Simulation summary

formula  space group  case  experiment  functional  remark  result
Pt3PdGe2Si2  Pm  -  -  PET-MAD-S 1.6 (machine-learned potential)  -  G_Hill 56.39 GPa; Young's modulus (Voigt–Reuss–Hill average) 150.1 GPa
tetragonal WSi2  I4/mmm  Vac(W)^{×} defect, 27-atom simulation cell, +1% equibiaxial strain parallel to (001)  -  PBE  -  mean outward relaxation of the nearest neighbours around the defect -0.023 Å; maximum host-atom displacement Δr_max 0.037 Å
HgZn2S2Se  P3m1  Au(Hg) defect (next to 1 S and 3 Se), substitution level 1/6  -  LDA  doubtful  total spin magnetic moment of the cell 0.092 μ_B; highest spin moment of any atom 0.008 μ_B
ordered Hf0.5Zr0.5Se2(010) slab  P2_1/m  5.9 Å thin film  -  r2SCAN  -  E_vac − E_VBM 5.20 eV
Ti2NBr  P-6m2  -  -  PBE  without LO-TO splitting  highest phonon wavenumber at q = 0 (without LO–TO splitting) 397 1/cm
TiTaSi4(010) slab  P2_1/m  3.6 Å thin film  -  rSCAN  doubtful: it includes the strain energy of another functional's geometry  surface energy γ 1.64 J/m²
C4Si(10-11) slab  R-3m  9.5 Å thin film  -  PBEsol  -  surface energy γ 2.37 J/m²
InBP2  R3m  -  -  r2SCAN+D3(BJ)  -  near-Fermi-level density of states (DOS, window half-width ≈ 0.4 eV) 0.065 states/eV per atom
ordered W0.25Mo0.75O3  Amm2  two-dimensional structure, number of layers: 1  -  PBE  doubtful  E_vac − E_VBM 8.09 eV
TiO2(010) slab  Pnma  7.5 Å thin film  TiO2 (rutile, P42/mnm): electron affinity = 4 eV  PBEsol  -  EA 4.56 eV
pyrargyrite (Ag3SbS3)  -  -  band gap = 1.9 eV (approximate)  PBEsol  -  calculated widest gap in the density of states around EF 0.806 eV; calculated electronic gap between occupied and empty levels 0.806 eV
Bi4Sb2STe8  C2/m  -  -  rVV10  -  V/N 34.4 Å³ per atom
MoC  P6_3/mmc  In(Mo) defect, substitution level 1/18  -  PBEsol  -  near-Fermi-level density of states (DOS, window half-width ≈ 0.4 eV) 0.380 states/eV per atom
PtS2(110) slab  Pa-3  10.3 Å thin film  -  MACE-MPA-0 (machine-learned potential)  -  surface energy γ 0.04 J/m²
In2Ga3AlSb4As2  Cm  -  -  PBEsol  -  formation energy -0.11 eV/atom
InCu3O2(0001) slab  R-3m  13.1 Å thin film  -  PBE  -  surface energy γ 0.07 J/m²
ordered Ge1.5Sn1.5N4  C2  Vac(N)^{×} defect (site 3 of 4), simulation box of 28 atoms  -  HSE06  doubtful  total spin magnetic moment of the cell 0.250 μ_B; highest spin moment of any atom 0.068 μ_B
ordered Sn0.2Si0.8C  R3m  -  -  GFN1-xTB (tight binding)  -  G_Hill 121.9 GPa; Young's modulus (Voigt–Reuss–Hill average) 303.9 GPa; elastic stiffness coefficient c11 396.1 GPa; elastic stiffness coefficient c12 127.8 GPa
ZnAg5Sb2  Cm  intermediate pair  -  PET-OMat-S (machine-learned potential)  -  energy change ΔE on forming the pair from isolated defects -0.088 eV
PdNiSi2(010) slab  Pmc2_1  5.8 Å thin film  -  PBEsol  -  surface energy γ 2.03 J/m²
PbSb2O6  P-31m  -  -  MACE-MPA-0 (machine-learned potential)  -  formation energy -1.61 eV/atom
Si2CGe(100) slab  Pmn2_1  5.2 Å thin film  -  WC  -  workfunction 4.77 eV
HfSnSe4  P-3m1  Cl(Se) defect (next to 3 Hf), substitution level 1/16  -  PBE+D3(BJ)  doubtful  total spin magnetic moment of the cell 0.331 μ_B; highest spin moment of any atom 0.049 μ_B
Ga3P2As  Cmc21  -  -  PET-MAD-S 1.6 (machine-learned potential)  -  formation energy -0.48 eV/atom
Y2Sc3InN6  C2/m  -  -  vdW-DF-C09  -  hole conductivity effective mass (directional harmonic mean) 0.570 m0
antiperovskite Ca3PbO  Pm-3m  -  -  PBE+D3(BJ)  doubtful  G_Hill 46.00 GPa; Young's modulus (Voigt–Reuss–Hill average) 108.7 GPa; elastic stiffness coefficient c11 106.3 GPa; elastic stiffness coefficient c12 32.06 GPa; elastic stiffness coefficient c44 53.11 GPa; isotropic Poisson ratio (VRH) 0.181
CsAgCl2  Cmcm  (001) surface, 11.6 Å film  -  PBE+D4  doubtful: it includes the strain energy of another functional's geometry  surface energy γ 0.22 J/m²
paraelectric SbSI  -  -  band gap = 1.88 eV  rev-vdW-DF2  -  calculated widest gap in the density of states around EF 1.504 eV; calculated electronic gap between occupied and empty levels 1.504 eV
Ta2NiSe5  Cmcm  two-dimensional structure, number of layers: 1  -  vdW-DF  -  near-Fermi-level density of states (DOS, window half-width ≈ 0.2 eV) 0.205 states/eV per atom
TiMoSi4(110) slab  F222  6.1 Å thin film  -  PBEsol  -  average distance from each atom to its closest neighbor 2.447 Å; film thickness (nucleus to nucleus) 5.467 Å; shortest interatomic distance 2.368 Å
Sc3InO6  Pc  -  -  PBE  -  V/N 11.9 Å³ per atom
PtAuSn3Ge5  P1  -  -  SCAN  doubtful: it includes the strain energy of another functional's geometry  enthalpy of mixing ΔH_mix from the C222 end members PtAuSn8 and PtAuGe8 10.94 meV per atom